Computed values

Formula; Symmetry; System; Method; Remark; Result; measured
monoclinic Ni₃Ru₄ intermetallic; C2/m; -; DFT (PBE); -; formation energy from the elements 0.08 eV atom⁻¹; -
tetragonal ZrTa₂ intermetallic; I4/mmm; +1.5% uniaxial strain along [001]; DFT (PBEsol); -; calculated E_gap 0.00 eV; -
monoclinic NbWS₄ (niobium tungsten sulfide); Cm; +1.2% biaxial strain in the (100) plane; GFN1-xTB (tight binding); -; V/N 16.7 Å³ per atom; -
monoclinic Ru₂GaBi intermetallic; P2₁; -; DFT (PBEsol); -; V/N 16.4 Å³ per atom; -
CoNi3Al4; Pm; -; MACE-MPA-0 (machine-learned potential); -; V/N 12.2 Å³ per atom; -
hexagonal GaInSeTe; P-6m2; -; PET-OMat-S+D3(BJ) (machine-learned potential); -; "GH 15.59 GPa; Young's modulus (Voigt–Reuss–Hill average) 39.39 GPa; single-crystal elastic constant C11 66.33 GPa; single-crystal elastic constant C12 20.77 GPa; single-crystal elastic constant C13 11.38 GPa; single-crystal elastic constant C33 40.54 GPa"; -
tetragonal BiGe₂Nb₂Sb; P4mm; +1.6% biaxial strain in the (100) plane, other dimensions held; DFT-LDA; -; calculated E_gap 0.00 eV; -
monoclinic GeO₄Sn₃; Cm; -; vdW-DF; doubtful: it includes the strain energy of another functional's geometry; formation energy from the elements -1.18 eV atom⁻¹; -
gamma-CuTi-type AgZr; -; -1% biaxial strain in the (100) plane; DFT (r2SCAN); -; V/N 19.8 Å³ per atom; unstrained AgZr (P4/nmm): volume 19.85 Å³/atom (diffraction)
orthorhombic Mg₂SSe; Pmn2₁; -; DFT (PBEsol); -; V/N 24.2 Å³ per atom; -
TiTaAg2; P2/m; -; PET-OMat-S (machine-learned potential); -; formation energy from the elements 0.22 eV atom⁻¹; -
rhombohedral CuGaAl intermetallic; R-3m; -; PET-OMat-S (machine-learned potential); -; bulk modulus B 84 GPa; -
hexagonal NbAg intermetallic; P6₃/mmc; -; DFT (PBEsol); -; "crystal density 8.479 g cm⁻³; avg. NN distance rNN 2.682 angstrom; lattice constant a 4.156 angstrom; lattice constant c 5.258 angstrom; average distance from the Ag site to its 8 nearest neighbors 2.709 angstrom"; -
orthorhombic GeO₄Si; Ima2; at 3 GPa; DFT (PBE); -; "crystal density 2.826 g cm⁻³; avg. NN distance rNN 1.658 angstrom; shortest Ge–neighbor distance in the first coordination shell 1.723 angstrom; distance from germanium to the furthest atom in its first coordination sphere 1.748 angstrom; (V − V0)/V0 -23.01 %"; -
rhombohedral Al₃AsBSb₃; R3m; -; SevenNet-l3i5 (machine-learned potential); -; "GH 25.38 GPa; Young's modulus (Voigt–Reuss–Hill average) 66.64 GPa; single-crystal elastic constant C11 91.66 GPa; single-crystal elastic constant C12 37.01 GPa; single-crystal elastic constant C13 42.57 GPa; single-crystal elastic constant C33 109.5 GPa"; -
trigonal Co₂Ag₂AlBi intermetallic; P3m1; -; SevenNet-l3i5 (machine-learned potential); -; single-crystal elastic constant C44 6.47 GPa; -
cubic LiZnP (lithium zinc phosphide); F-43m; -; DFT (PBEsol); -; minimum optical phonon frequency ω_min at the Γ point (imaginary modes negative) 236.0 1/cm; -
monoclinic Ge₂Ni₃PdSi₂; Pm; +0.75% biaxial strain in the (010) plane; DFT (PBE); -; "lattice constant a 5.462 angstrom; lattice parameter b 3.399 angstrom; lattice constant c 5.930 angstrom; crystal density 7.299 g cm⁻³; avg. NN distance rNN 2.358 angstrom; shortest Pd–neighbor distance in the first coordination shell 2.377 angstrom"; -
hexagonal CuCo intermetallic; P-6m2; on the lattice of RhCo; WC; -; magnetic moment per atom 0.90 Bohr magnetons per atom; -
L12 Ir₃Zr; Pm-3m; +0.5% biaxial strain in the (001) plane; DFT (PBE); -; "N(E) within ~0.2 eV of EF 0.714 states/eV per atom; ⟨vF⟩ 4.965 10⁵ m/s; E_strained − E_unstrained 0.946 meV atom⁻¹; mean in-plane stress (negative in compression) 1.939 GPa"; -
monoclinic ScGa₃O₆ (scandium gallium oxide); Cm; +2% biaxial strain in the (001) plane; DFT (r2SCAN); -; "lattice constant a 11.39 angstrom; lattice parameter b 3.116 angstrom; lattice constant c 6.418 angstrom; crystal density 5.331 g cm⁻³; avg. NN distance rNN 1.916 angstrom; shortest O–neighbor distance in the first coordination shell 1.843 angstrom"; -
orthorhombic Pd₂Au₂In₃Sn intermetallic; Amm2; +1.2% uniaxial strain along [001]; DFT (PBEsol); doubtful; E_strained − E_unstrained 0.723 meV atom⁻¹; -
orthorhombic Ag₅NiSn₂ intermetallic; Pmmn; -; PET-OMat-S (machine-learned potential); -; bulk modulus B 80 GPa; -
monoclinic Cd₆Se₅Te; Cm; -; DFT-LDA; -; "lattice constant a 22.35 angstrom; lattice parameter b 4.310 angstrom; lattice constant c 7.039 angstrom; crystal density 5.863 g cm⁻³; avg. NN distance rNN 2.620 angstrom; interaxial angle β in the conventional cell 90.03 °"; -
rhombohedral V₂Te₃ (vanadium telluride); R-3; +2% biaxial strain in the (0001) plane; DFT-LDA; -; "N(E) within ~0.2 eV of EF 1.149 states/eV per atom; spin polarisation in the vicinity of the Fermi level 77.84 %; largest local magnetic moment (spin contribution) 1.929 μB"; -
rhombohedral RuNiAl₄ intermetallic; R-3m; +3% biaxial strain in the (10-10) plane; DFT (PBEsol); -; V/N 16.2 Å³ per atom; -
rocksalt barium monoselenide; -; +2.4% biaxial strain in the (001) plane; DFT (PBEsol); without LO-TO splitting; highest phonon wavenumber at q = 0 (without LO–TO splitting) 117 1/cm; unstrained BaSe (Fm-3m): highest zone-centre phonon 100 cm⁻¹ (infrared reflection TO mode)
Pt3Ni5Si4; P3m1; +2.25% biaxial strain in the (10-10) plane; PET-OMat-S (machine-learned potential); -; V/N 13.1 Å³ per atom; -
Ga3InN4; I4/mmm; -; DFT (PBE); -; calculated E_gap 0.00 eV; In0.25Ga0.75N (alloy, wurtzite, P63mc): band gap 2.71 eV (film, spectroscopic ellipsometry)
ScYO3; P3m1; -; DFT (PBEsol); without LO-TO splitting; highest phonon wavenumber at q = 0 (without LO–TO splitting) 555 1/cm; -
InGaS2; -; sheet, +1% uniaxial strain along a shortest lattice vector; PBE0@PBE; -; calculated minimum direct band gap 3.402 eV; -
orthorhombic RuNiGe₂ (ruthenium nickel germanide); Pmc2₁; +1.2% biaxial strain in the (001) plane; DFT (r2SCAN); -; "lattice constant a 3.199 angstrom; lattice parameter b 6.268 angstrom; lattice constant c 5.672 angstrom; crystal density 8.909 g cm⁻³; avg. NN distance rNN 2.395 angstrom; shortest Ni–neighbor distance in the first coordination shell 2.371 angstrom"; -